First-principles data

Compound	Space group	System	Theory	Remark	Result	expt.
monoclinic Zr2TiPtSe8	P2/m	pressure: 3 GPa	r2SCAN+D3(BJ)	-	unit-cell parameter a 6.187 Å; cell length b 3.668 Å; lattice parameter c 11.61 Å; volumetric mass density 6.667 g/cm³; nearest-neighbor distance averaged over all atoms 2.564 Å; min. Zr–1NN distance 2.620 Å	-
tetragonal PtCo3Al4	P4/mmm	ε_[110] = +0.75%, uniaxial	r²SCAN	-	unit-cell parameter a 2.811 Å; lattice parameter c 12.23 Å; volumetric mass density 8.248 g/cm³; nearest-neighbor distance averaged over all atoms 2.475 Å; min. Pt–1NN distance 2.674 Å; distance from platinum to the furthest atom in its first coordination sphere 2.811 Å	-
rhombohedral ScInS2	R3m	pressure: 3 GPa	HSE06	-	unit-cell parameter a 3.660 Å; lattice parameter c 22.29 Å; volumetric mass density 4.313 g/cm³; nearest-neighbor distance averaged over all atoms 2.690 Å; min. In–1NN distance 3.075 Å; distance from indium to the furthest atom in its first coordination sphere 3.123 Å	-
tetragonal Sr4Li3AgTe4F4	I-42m	ε_[110] = -2%, uniaxial	r²SCAN	-	unit-cell parameter a 6.061 Å; lattice parameter c 19.23 Å; volumetric mass density 5.011 g/cm³; nearest-neighbor distance averaged over all atoms 2.631 Å; min. Li–1NN distance 2.745 Å; distance from lithium to the furthest atom in its first coordination sphere 3.031 Å	-
monoclinic In5GaAs2Sb4	Cm	(010) biaxial strain, ε = +1%	r²SCAN	-	unit-cell parameter a 19.65 Å; cell length b 4.463 Å; lattice parameter c 9.073 Å; volumetric mass density 5.492 g/cm³; nearest-neighbor distance averaged over all atoms 2.689 Å; min. As–1NN distance 2.510 Å	-
Sn2Si4C5Ge	Pmm2	at 5 GPa	r²SCAN	-	unit-cell parameter a 3.303 Å; cell length b 10.14 Å; lattice parameter c 4.695 Å; volumetric mass density 5.093 g/cm³; nearest-neighbor distance averaged over all atoms 1.974 Å; min. Ge–1NN distance 2.221 Å	-
orthorhombic Si5Ge2Sn3	Imm2	-	r²SCAN	-	unit-cell parameter a 4.110 Å; cell length b 4.114 Å; lattice parameter c 29.22 Å; volumetric mass density 4.315 g/cm³; nearest-neighbor distance averaged over all atoms 2.505 Å	-
tetragonal CoPt2Cu	P4/mmm	-	r²SCAN	-	unit-cell parameter a 2.721 Å; lattice parameter c 7.251 Å; volumetric mass density 15.86 g/cm³; nearest-neighbor distance averaged over all atoms 2.636 Å	-
orthorhombic ZrMnPt2	Pmmm	(001) biaxial strain, ε = -0.5%	GGA-PBEsol	not the ground state	unit-cell parameter a 3.937 Å; cell length b 3.943 Å; lattice parameter c 3.953 Å; volumetric mass density 14.51 g/cm³; nearest-neighbor distance averaged over all atoms 2.786 Å; min. Zr–1NN distance 2.786 Å	-
monoclinic C12H9NOS2	P2_1/c	-	r2SCAN+D3(BJ)	-	unit-cell parameter a 6.816 Å; lattice parameter c 21.92 Å; volumetric mass density 1.532 g/cm³; nearest-neighbor distance averaged over all atoms 1.204 Å; lattice angle β of the conventional cell 93.40 degrees; min. H–1NN distance 1.076 Å	-
Ti2CuAl3	P63/mmc	-	GGA-PBEsol	-	unit-cell parameter a 5.129 Å; lattice parameter c 7.828 Å; volumetric mass density 4.474 g/cm³; nearest-neighbor distance averaged over all atoms 2.580 Å; min. Ti–1NN distance 2.799 Å; distance from titanium to the furthest atom in its first coordination sphere 3.164 Å	-
tetragonal RbAgF3	I4/mcm	-	GGA-PBEsol	-	unit-cell parameter a 6.134 Å; lattice parameter c 8.657 Å; volumetric mass density 5.104 g/cm³; nearest-neighbor distance averaged over all atoms 2.326 Å	a = 6.339, c = 8.437 Å (tetragonal distorted perovskite, 300 K, powder XRD)
GeBiSbTe4	Cm	-3.6% biaxial strain in the (100) plane	r2SCAN+rVV10	-	unit-cell parameter a 29.74 Å; cell length b 4.110 Å; lattice parameter c 7.132 Å; volumetric mass density 6.983 g/cm³; nearest-neighbor distance averaged over all atoms 2.948 Å; min. Sb–1NN distance 2.950 Å	-
monoclinic La7YO12	Pm	(001) biaxial strain, ε = +1.6%	HSE06	-	unit-cell parameter a 6.348 Å; cell length b 3.612 Å; lattice parameter c 13.74 Å; volumetric mass density 6.606 g/cm³; nearest-neighbor distance averaged over all atoms 2.388 Å; min. La–1NN distance 2.335 Å	-
In4GaN5	I4/m	-	HSE06	-	unit-cell parameter a 7.207 Å; lattice parameter c 4.587 Å; volumetric mass density 8.349 g/cm³; nearest-neighbor distance averaged over all atoms 2.212 Å; min. N–1NN distance 2.162 Å; distance from nitrogen to the furthest atom in its first coordination sphere 2.408 Å	-
tetragonal Ti4FeRh	P4/mmm	ε_[110] = -0.5%, uniaxial	r²SCAN	-	unit-cell parameter a 3.012 Å; lattice parameter c 9.684 Å; volumetric mass density 6.619 g/cm³; nearest-neighbor distance averaged over all atoms 2.611 Å; min. Rh–1NN distance 2.655 Å; distance from rhodium to the furthest atom in its first coordination sphere 2.667 Å	-
orthorhombic hydrogen chloride	Pnma	pressure: 1.5 GPa	r2SCAN+rVV10	-	unit-cell parameter a 4.915 Å; cell length b 5.404 Å; lattice parameter c 4.734 Å; volumetric mass density 1.926 g/cm³; nearest-neighbor distance averaged over all atoms 1.309 Å; minimum distance from H to any other atom 1.309 Å	HCl (cubic, Fm-3m) at ambient pressure: density 1.48 g/cm³ (98.36 K)
triclinic Ti2VTe4	P-1	(001) biaxial strain, ε = +1.6%	GGA-PBEsol	-	unit-cell parameter a 3.759 Å; cell length b 6.911 Å; lattice parameter c 7.282 Å; volumetric mass density 6.771 g/cm³; nearest-neighbor distance averaged over all atoms 2.710 Å; min. Ti–1NN distance 2.696 Å	-
monoclinic C4H6	C2/m	-	r2SCAN+D3(BJ)	-	unit-cell parameter a 7.321 Å; volumetric mass density 1.035 g/cm³; nearest-neighbor distance averaged over all atoms 1.115 Å; lattice angle β of the conventional cell 104.3 degrees	a = 7.159, b = 6.455, c = 4.078 Å (5 K, high-resolution neutron powder diffraction, on the paper's own axes)
MgCdHg4S6	Cm	-0.8% uniaxial strain along [100]	HSE06	-	unit-cell parameter a 7.142 Å; cell length b 12.52 Å; lattice parameter c 6.799 Å; volumetric mass density 6.182 g/cm³; nearest-neighbor distance averaged over all atoms 2.513 Å; min. S–1NN distance 2.455 Å	-
rhombohedral Co2Cu5Al	R-3m	-	GGA-PBEsol	-	unit-cell parameter a 2.538 Å; lattice parameter c 49.48 Å; volumetric mass density 8.347 g/cm³; nearest-neighbor distance averaged over all atoms 2.512 Å; min. Cu–1NN distance 2.500 Å; distance from copper to the furthest atom in its first coordination sphere 2.577 Å	-
SrH2S2	P-3m1	-	r2SCAN+rVV10	-	unit-cell parameter a 4.621 Å; lattice parameter c 5.838 Å; volumetric mass density 2.365 g/cm³; nearest-neighbor distance averaged over all atoms 1.675 Å	-
double perovskite Sr2YSbO6	-	pressure: 8 GPa	r²SCAN	-	unit-cell parameter a 5.731 Å; cell length b 5.767 Å; lattice parameter c 9.919 Å; volumetric mass density 5.966 g/cm³; nearest-neighbor distance averaged over all atoms 2.095 Å; avg. NN distance at the Sb site (6 neighbors) 1.970 Å	-
tetragonal C4H12Cl2CuN20	P4nc	-	r2SCAN+D3(BJ)	-	unit-cell parameter a 9.416 Å; lattice parameter c 8.742 Å; volumetric mass density 2.034 g/cm³; nearest-neighbor distance averaged over all atoms 1.230 Å	a = 9.513, c = 8.851 Å (294 K, diffraction)
Ni9ZnSb2	P4/mmm	-	r²SCAN	-	unit-cell parameter a 3.657 Å; lattice parameter c 10.80 Å; volumetric mass density 9.622 g/cm³; nearest-neighbor distance averaged over all atoms 2.531 Å	-
orthorhombic Ni2Ag2Sn3	Amm2	-	GGA-PBEsol	-	unit-cell parameter a 3.922 Å; cell length b 3.959 Å; lattice parameter c 16.74 Å; volumetric mass density 8.809 g/cm³; nearest-neighbor distance averaged over all atoms 2.681 Å	-
Ta3NbW2Ag2	Pmm2	-	r²SCAN	-	unit-cell parameter a 3.288 Å; cell length b 6.579 Å; lattice parameter c 6.403 Å; volumetric mass density 14.62 g/cm³; nearest-neighbor distance averaged over all atoms 2.788 Å; min. W–1NN distance 2.755 Å	-
monoclinic Hf2Al2C3	C2/m	-	r²SCAN	-	unit-cell parameter a 10.81 Å; cell length b 3.235 Å; lattice parameter c 5.288 Å; volumetric mass density 8.432 g/cm³; nearest-neighbor distance averaged over all atoms 2.078 Å; lattice angle β of the conventional cell 107.8 degrees	-
trigonal TaWMo2C4	P3m1	(0001) biaxial strain, ε = +2%	r²SCAN	-	unit-cell parameter a 3.003 Å; lattice parameter c 11.29 Å; volumetric mass density 11.38 g/cm³; nearest-neighbor distance averaged over all atoms 2.219 Å; min. C–1NN distance 2.200 Å; distance from carbon to the furthest atom in its first coordination sphere 2.287 Å	-
tetragonal Nb5Mn4Ru	P4/mmm	-	r²SCAN	-	unit-cell parameter a 3.071 Å; lattice parameter c 15.40 Å; volumetric mass density 8.979 g/cm³; nearest-neighbor distance averaged over all atoms 2.644 Å; min. Mn–1NN distance 2.621 Å; distance from manganese to the furthest atom in its first coordination sphere 2.669 Å	-
trigonal Ir7RhNi2	P3m1	ε_[0001] = -1.5%, uniaxial	r²SCAN	-	unit-cell parameter a 2.722 Å; lattice parameter c 21.00 Å; volumetric mass density 19.29 g/cm³; nearest-neighbor distance averaged over all atoms 2.605 Å; min. Ni–1NN distance 2.525 Å; distance from nickel to the furthest atom in its first coordination sphere 2.722 Å	-
rhombohedral Pb2Sn2ZnS5	R3m	-	GGA-PBEsol	-	unit-cell parameter a 3.997 Å; lattice parameter c 49.37 Å; volumetric mass density 6.398 g/cm³; nearest-neighbor distance averaged over all atoms 2.788 Å	-